{"compound": "B4Fe3Ni", "space_group": "#31", "system": "+2.25% equibiaxial strain in (100)", "method": "GGA-PBEsol", "density of states within about 0.4 eV of the Fermi level [states/eV per atom]": 0.635, "spin polarisation near the Fermi level [%]": -45.32, "largest spin moment on one atom [μB]": 1.230, "mean in-plane stress, positive in tension [GPa]": 9.553}
{"compound": "ferroelectric orthorhombic HfO2", "system": "uniaxial strain ∥ [100]: +1%", "method": "HSE06@PBE", "calculated smallest direct gap [eV]": 6.507, "measured": "unstrained HfO2 (monoclinic, P21/c): smallest direct gap = 5.61 eV (powder, 300 K, diffuse reflectance)"}
{"compound": "Si2GeSn", "space_group": "P3m1", "system": "+1.6% biaxial strain in the (11-20) plane", "method": "PBE+rVV10L", "density of states within about 0.2 eV of the Fermi level [states/eV per atom]": 0.206}
{"compound": "GeSi4C4Sn", "space_group": "Imm2", "system": "-1% biaxial strain in the (001) plane", "method": "MACE-MPA-0 (machine-learned potential)", "volume [Å³ per atom]": 13}
{"compound": "C2In2Mn3Re3", "space_group": "#115", "system": "-1.5% equibiaxial strain in (001)", "method": "GGA-PBEsol", "remark": "not the ground state", "strain normal to the (001) plane [%]": 0.878}
{"compound": "δ′-NNb", "system": "+3% (0001) biaxial strain, out-of-plane dimension fixed", "method": "GGA-PBEsol", "density of states within about 0.2 eV of the Fermi level [states/eV per atom]": 0.248, "mean Fermi velocity [10⁵ m/s]": 4.575, "energy relative to the unstrained cell [meV/atom]": 45.22, "mean in-plane stress, positive in tension [GPa]": 21.89}
{"compound": "HfN", "space_group": "#186", "method": "GGA-PBEsol", "longitudinal speed of sound in a polycrystal [km/s]": 4.798, "transverse speed of sound in a polycrystal [km/s]": 1.941, "elastic Debye temperature [K]": 269.2, "measured": "HfN (B1, Fm-3m): Debye temperature = 421 K (calorimetric, computed per mole of metal atoms, not per mole of all atoms, low-temperature specific heat)"}
{"compound": "L12 Pt3Ti", "space_group": "#221", "method": "MACE-MPA-0 (machine-learned potential)", "bulk modulus [GPa]": 251}